Calculated properties

V₃Cr₂B₆ (151) (Cmmm), spin polarisation off; r2SCAN meta-GGA; specific surface energy 3.20 J m⁻²
beta-Y2Si2O7 (C2/m), temperature: 300; HSE06 hybrid DFT; phonon thermal conductivity along c at 300 K from Boltzmann transport calculations with the HSE06 hybrid functional 9.54 W/m-K; vs experiment: thermal conductivity = 5.4 W/(m K) (295 K)
Cr₂Ta₂O₁₁ (R3̄m); HSE06 hybrid DFT; optical birefringence at a wavelength of 193 nm based on the HSE06 electronic structure 0.265; 193 nm refractive index calculated with the HSE06 hybrid functional 1.95
HoRh₃Ge₇ (011̄2) (R3̄c); r2SCAN+rVV10; specific surface energy 1.50 J m⁻²
Ca4RhIn (P-1), no spin; r2SCAN meta-GGA; bulk modulus B0 30 GPa
Ru₂Ir (Cmcm); r2SCAN meta-GGA; bulk modulus B0 355 GPa; vs experiment: Ru2Ir (alloy, P63/mmc): bulk modulus = 316 GPa (X-ray diffraction in a diamond anvil cell)
Mg3Ni2Hg2 (Cmmm); r2SCAN+rVV10; mean atomic volume 17.2 Å³ per atom
Er₃GaS₆ (Cmc2₁); r2SCAN+rVV10; maximum directional lattice thermal conductivity at 300 K from the Boltzmann transport equation with r2SCAN 4.30 W/m-K